Within DFT-LDA, Cu4GeMn2S8Si (Pm, monoclinic) (remark: doubtful: it includes the strain energy of another functional's geometry) is found to have an E_f of -0.51 eV atom⁻¹. ClIIn2 (C2/m, monoclinic) was studied in DFT (PBE) (remark: doubtful: it includes the strain energy of another functional's geometry), where its E_f equals -0.69 eV atom⁻¹. AgAu5Pt6 (I4mm, tetragonal) was studied in PET-OMat-S (machine-learned potential), where its E_f equals -0.01 eV atom⁻¹. BiSSb3Te5 (Cm, monoclinic) was studied in MACE-MPA-0 (machine-learned potential) (remark: doubtful: it includes the strain energy of another functional's geometry), where its E_f equals -0.10 eV atom⁻¹. Within DFT (PBE), GeO6Sn2Zn (R3, rhombohedral) (remark: doubtful: it includes the strain energy of another functional's geometry) is found to have an E_f of -1.34 eV atom⁻¹. Within DFT-LDA, AsGa4In2P2Sb3 (P1, triclinic) is found to have an E_f of -0.21 eV atom⁻¹. Within DFT (PBEsol), Hf3N8Si3 (R3, rhombohedral) is found to have an E_f of -1.23 eV atom⁻¹. TiTaSi4 (P2/c) was studied in r2SCAN meta-GGA (remark: doubtful: it includes the strain energy of another functional's geometry), where its E_f equals -0.48 eV atom⁻¹. Within DFT (PBE), LiNaNbO6Ta (R3, rhombohedral) is found to have an E_f of -2.60 eV atom⁻¹. Se4SnTi (C2/m, monoclinic) was studied in DFT-LDA (remark: doubtful: it includes the strain energy of another functional's geometry), where its E_f equals -0.67 eV atom⁻¹. GaInSSe (P3m1, trigonal) was studied in PET-MAD-S 1.6+D3(BJ) (machine-learned potential), where its E_f equals -0.70 eV atom⁻¹. AlO8RhTa2 (Imm2, orthorhombic) was studied in DFT (PBEsol), where its E_f equals -2.51 eV atom⁻¹. Within r2SCAN+rVV10, SnSb2Te4 (R-3m) (remark: doubtful: it includes the strain energy of another functional's geometry) is found to have an E_f of -0.18 eV atom⁻¹. Experimentally, it has a formation enthalpy of -140.4 kJ/mol (298 K, EMF). Within DFT (PBE), tetragonal tungsten trioxide (P4/nmm, tetragonal) is found to have an E_f of -2.12 eV atom⁻¹. When WO3 (P21/c) is measured, the formation enthalpy is -200.84 kcal/mol (298 K, yellow form). Within PET-MAD-S 1.6 (machine-learned potential), Bi2GeTe4 (R3m, rhombohedral) (remark: doubtful: it includes the strain energy of another functional's geometry) is found to have an E_f of -0.19 eV atom⁻¹. In the lab, Bi2GeTe4 (alloy, R-3m) shows a formation enthalpy of -114 kJ/mol (quantitative DTA). AlAs2GaIn2Sb2 (Pmm2, orthorhombic) was studied in DFT-LDA, where its E_f equals -0.16 eV atom⁻¹.